Computed values

Ba1 Sr1 [I41/amd, tetragonal] by N12-SX → calculated band gap 0.00 eV
Si8 Ta6 Ti1 Zr3 [P1, triclinic] by HSE12s → calculated band gap 0.00 eV
Hf4CuZn3 [P4/mmm], (110) surface, 9.1 Å film by DFT (r2SCAN) → calculated band gap 0.00 eV
Cu1 In1 Pd2 [I4/mmm, tetragonal] by hybrid DFT (HSE06) → calculated band gap 0.00 eV
Al2 N1 P1 [Cm, monoclinic], (010) face, 3.5 Å thick film by hybrid DFT (HSE06) → calculated band gap 3.63 eV
tetragonal zircon BiVO4 [I41/amd], (100) surface, 3.7 Å film by hybrid DFT (HSE06) → calculated band gap 4.71 eV
BaPd2Ga [P63/mmc] by hybrid DFT (HSE06) → calculated band gap 0.00 eV
C2 N1 Y6 [C2/m, monoclinic], (010) face, 7.1 Å thick film by hybrid DFT (HSE06) → calculated band gap 0.00 eV
hexagonal YH3O3, (0001) face, 8.7 Å thick film by WC → calculated band gap 3.96 eV
ScPd6Ga2 [C2/m], (010) surface, 4.5 Å film by DFT (r2SCAN) → calculated band gap 0.00 eV
rhombohedral chromium(III) chloride, two-dimensional structure, 1 monolayer by hybrid DFT (HSE06) → calculated band gap 3.81 eV; vs measured: CrCl3 (2D monolayer of edge-sharing CrCl6 octahedra, R-3): band gap 2.68 eV (monolayer, film, 4.3 K, scanning tunnelling spectroscopy)
Cd1 O3 Pb1 [R-3, rhombohedral] by hybrid DFT (HSE06) → calculated band gap 1.26 eV
Au1 Nb1 Rh1 [I4mm, tetragonal], (110) face, 11.9 Å thick film by HISS → calculated band gap 0.00 eV
Ni1 Pd1 Te1 [Pnma, orthorhombic], (010) face, 7.5 Å thick film by hybrid DFT (HSE06) → calculated band gap 0.00 eV
Sc6TaO12 [R-3], (10-11) surface, 11.8 Å film by r²SCAN+rVV10 → calculated band gap 0.00 eV
SrAg2SnS4 [I222] by hybrid DFT (HSE06) → calculated band gap 1.20 eV